Formula & Symmetry & Case & Functional & Result & measured \\
\hline
PbSnO3 & Amm2 & - & hybrid DFT (HSE06) & calculated band gap Eg 2.31 eV & PbSnO3 (Fd-3m): band gap 2.8 eV (powder, UV-vis diffuse reflectance) \\
Mg3CuO4 & Pm-3m & (001) biaxial strain, ε = -1% & DFT (r2SCAN) & D_calc 4.573 g/cm3; nearest-neighbor distance averaged over all atoms 2.075 Å; shortest bond length from Cu to its first coordination sphere 2.075 Å; longest Cu bond length in the first coordination shell 2.113 Å; perpendicular strain ε⊥ along the (001) normal 0.783 % & - \\
LiGeSi & R3m & - & DFT (PBEsol) & cell volume per atom 18.6 Å^3/atom & - \\
Ag & Fm-3m & - & GFN1-xTB (tight binding) & longitudinal sound speed in the polycrystalline material 3.905 km s⁻¹; polycrystalline shear wave velocity 1.575 km s⁻¹; Debye temperature (elastic) 199.4 K & longitudinal speed of sound 3.6 km/s (isotropic), transverse speed of sound 1590 m/s, or 1.59 km/s (from measured elastic properties), Debye temperature 225 K (compiled low-temperature limit) \\